First-principles data

VSi₃C₄ [Cm] by r2SCAN+D3(BJ)-ATM -> calculated band gap E_g 0.00 eV
Ge [Cmcm] by rVV10 -> V/N 21.0 Å³ per atom [experiment: Ge (Fd-3m): volume 22.64 Å³/atom (298 K, diffraction)]
GeV₂C₂Sn [P3m1] by r2SCAN meta-GGA -> net magnetic moment μ 0.62 Bohr magnetons per atom
La3Fe2RuCo6 [C2/m] by HSE12 -> calculated band gap E_g 0.00 eV
Mg6Ir2Cu [P-3m1] by DFT-LDA -> electronic density of states near the Fermi level (within about 0.2 eV) 0.409 states/eV per atom
wolframite-type MgWO₄ [P2/c] by DD-r2SCANH -> calculated band gap E_g 5.85 eV [experiment: band gap 4.06 eV (wolframite, direct, optical absorption)]
Be3CdSeTe3 [R3m] by DFT (PBEsol) (remark: without LO-TO splitting) -> ω_max(Γ) 534 cm-1
Ba₂SrP₂O₆ [C2/m] by HSE06 hybrid DFT -> calculated band gap E_g 0.77 eV